First-principles data

Ni2Ba2O5 [R32, #155]; r²SCAN+U; bulk modulus 71 GPa
AlMgGeN3 [Pna2_1, #33]; r²SCAN; volume 11.3 Å³/atom
MgGeTeO6 [P321]; r²SCAN+U+rVV10; calculated least direct gap 2.92 eV
NiCuLa2O5 [C2/c, #15], (011)-oriented surface; r²SCAN+U; surface energy 0.97 J/m2
Sc2CoSrS6 [Cm, #8]; r²SCAN (remark: the magnetic order is undecided); net moment 0.05 μB/atom
Zn2HfO4 [Pmn21]; r²SCAN; density 7.31 g/cm³; energy above competing phases 33 meV/atom; cohesive energy 5.48 eV/atom
TiV2O5 [Cc]; r²SCAN+U; density 4.54 g/cm³; energy above competing phases -8 meV/atom; vs observed: TiV2O5 (berdesinskiite, C2/c): density = 4.536 g/cm³ (from X-ray cell)
Cr4Li3O8 [P1, #1]; r²SCAN+U; largest atomic moment 2.39 μB; magnetisation 0.42 T; lead of parallel spins over the best other order -24 meV per magnetic atom
ZrV2O5 [Cc]; r²SCAN+U (remark: the magnetic order is undecided); net moment 0.20 μB/atom
WOI2 [R-3, #148]; r²SCAN+rVV10 (remark: the magnetic order is undecided); largest atomic moment 0.20 μB; magnetisation 0.03 T; size of the spin polarisation at Fermi level 100 %; lead of parallel spins over the best other order 2 meV per magnetic atom
ZrCa2O3 [Pm, #6]; r²SCAN; net moment 0.00 μB/atom
Ti2AlC MAX phase [P63/mmc], (10-10) surface; r²SCAN; work function 4.06 eV
syngenite K2Ca(SO4)2·H2O; the RPA on the volume (on r²SCAN's orbitals); volume by the RPA 13.09 Å³ per atom; vs observed: volume = 13.24 Å³/atom (diffraction)
AlNiO2 [C222, #21], double counting: following, bands: r2scan, kelvin: 600; r²SCAN+DMFT at 600 K, paramagnetic; gap of the paramagnet by DMFT 0.0 eV; paramagnet's largest lasting local moment along one axis by DMFT 0.69 μB; largest instantaneous local moment along one axis by DMFT 1.10 μB
MnSrO2 [Pmmn, #59]; r²SCAN; shear modulus 49 GPa; Young's modulus 128 GPa
Ge2Bi5 [P2/m, #10]; r²SCAN+rVV10; volume 31.9 Å³/atom